Computed values

At the SCAN level, ReWS2Se2 (P-6m2, No. 187) (at p = 6 GPa) shows a calculated E_gap of 0.00 eV. At the GGA-PBEsol level, ordered Si1.5Ge0.5C (P3m1, No. 156) (remark: doubtful: it includes the strain energy of another functional's geometry) shows an enthalpy of formation of 0.04 eV/atom. According to SCAN, ordered W0.5Mo0.5N (P3m1, No. 156) has an electronic density of states near the Fermi level (within about 0.2 eV) of 0.610 states/eV per atom. At the r²SCAN+SOC level, Th3Ge2 (P4/mbm, No. 127) (-2.25% biaxial strain in (001), no Poisson relaxation) shows an electronic density of states near the Fermi level (within about 0.2 eV) of 0.779 states/eV per atom. According to PBE+D3(BJ), AlTi5I2 (I4/mmm, No. 139) has a cell volume per atom of 21.1 Å3/atom. According to HSEsol, CoZrAs (P4/nmm, No. 129) has a calculated E_gap of 0.00 eV. In the lab, SiC (P3m1) shows a volume of 10.33 Å³/atom (diffraction). According to GGA-PBEsol, SiC (R3m, No. 160) has a cell volume per atom of 10.5 Å3/atom. According to PET-MAD-S 1.6+D3(BJ) (machine-learned potential), beta-Ge3N4 (P63/m, No. 176) (initial structure: P63) has a relative energy E_rel (reference: P31c structure) of 0.20 meV atom⁻¹.